DFT results

rock salt NdSb | r²SCAN+rVV10 | mean atomic volume: 32 Å³ per atom; vs experimental value: volume 31.70 Å³/atom (diffraction)
orthorhombic BaCl2 (Pnma, No. 62) | r²SCAN0 | mean atomic volume: 29 Å³ per atom; vs experimental value: volume 29.24 Å³/atom (diffraction)
orthorhombic PaOClF2 (Pnma, No. 62) | r²SCAN+rVV10 | mean atomic volume: 19 Å³ per atom
rhombohedral Mn3Fe2F12 (R-3c, No. 167) | r²SCAN+U | mean atomic volume: 19 Å³ per atom
NaLaTe4 (P4/nbm) | DFT-r2SCAN | mean atomic volume: 33 Å³ per atom
orthorhombic C3O2 (Cmc21, No. 36) | r²SCAN+rVV10 | mean atomic volume: 10 Å³ per atom
Rb2NaLuF6 (Fm-3m) | DFT-r2SCAN | mean atomic volume: 17 Å³ per atom
V2IrB6 (P-6m2) | DFT-PBE | mean atomic volume: 9 Å³ per atom